First-principles data

We ran MACE-MPA-0 (machine-learned potential) on Ti2FeCu (P4/mmm) and found that its V/N is 13.6 Å³/atom. We ran r2SCAN meta-GGA on CsInZnF6 (P312) and found that its V/N is 19.2 Å³/atom. We ran PET-OMAD-S (machine-learned potential) on AgAlS2 (R3m) and found that its V/N is 18.0 Å³/atom. As measured, AgAlS2 (P3m1) has a volume of 18.14 Å³/atom (diffraction). When CdS (P3m1) is calculated with PET-OMat-S (machine-learned potential), the V/N is 26.2 Å³/atom. When CdS (F-43m) is measured, the volume is 24.81 Å³/atom (diffraction). When Sr2RuCuZn6 (C2/m) is calculated with PET-OMat-S (machine-learned potential), the V/N is 21.3 Å³/atom. When RbHgNO3Cl2 (P63/mmc) is calculated with SG4 (remark: doubtful: it relaxed to a cell whose proportions differ from the given one's by over 8%), the V/N is 22.0 Å³/atom. We ran r2SCAN meta-GGA on PuGa (I4/mmm) (+2.25% uniaxial strain along [110]) and found that its V/N is 22.1 Å³/atom. We ran HSE06+D3(BJ) on C12H4Cl4S4 (P21/c) and found that its V/N is 14.7 Å³/atom. Measurements on it find a volume of 14.94 Å³/atom (123 K, diffraction).